First-principles data

At the HSE06 level, BaGa$_2$O$_4$ (space group P6$_3$22) shows a ΔE$_f$ of -2.3 eV/atom.

According to r²SCAN, Bi$_4$Al$_3$GaO$_{12}$ (space group P2) has a ΔE$_f$ of -2.2 eV/atom.

According to r²SCAN, ZrCoPt$_2$ (space group I4/mmm) has a ΔE$_f$ of -0.8 eV/atom.

At the r2SCAN+rVV10 level, a sheet of Na$_2$H$_6$PtO$_6$ (space group P$\bar{3}$) (1L) (remark: doubtful: it includes the strain energy of another functional's geometry) shows a ΔE$_f$ of -1.2 eV/atom.

According to PET-OMat-S (machine-learned potential), La$_2$Zn$_3$Al$_6$ (space group P$\bar{6}$2m) has a ΔE$_f$ of -0.4 eV/atom.

According to rev-vdW-DF2, TiRhSi (space group Pnma) (remark: doubtful: it includes the strain energy of another functional's geometry) has a ΔE$_f$ of -0.9 eV/atom.

According to PET-MAD-S 1.6 (machine-learned potential), ordered SbGaS<sub>0.5</sub>Te<sub>0.5</sub>Se<sub>2</sub> (space group Cm, No. 8) (remark: doubtful: it includes the strain energy of another functional's geometry) has a ΔE$_f$ of -0.4 eV/atom.

At the PBEsol level, BaSr$_2$Te$_3$ (space group C2/c) shows a ΔE$_f$ of -1.8 eV/atom.

According to LDA, NbNi3 (space group P63/mmc) (remark: doubtful: it includes the strain energy of another functional's geometry) has a ΔE$_f$ of -0.3 eV/atom. In experiments on NbNi3 (Pmmn), the formation enthalpy is -127.2 kJ/mol (powder, calorimetry).

At the PET-OMat-S (machine-learned potential) level, Fe$_2$Pt$_3$Ni (space group P4/mmm) shows a ΔE$_f$ of -0.2 eV/atom.

At the r2SCAN+rVV10 level, CaCu$_2$Si (space group R$\bar{3}$m) (remark: doubtful: it includes the strain energy of another functional's geometry) shows a ΔE$_f$ of -0.3 eV/atom.

At the PET-OMat-S (machine-learned potential) level, Ti$_3$CrN$_4$ (space group R$\bar{3}$m) shows a ΔE$_f$ of -1.4 eV/atom.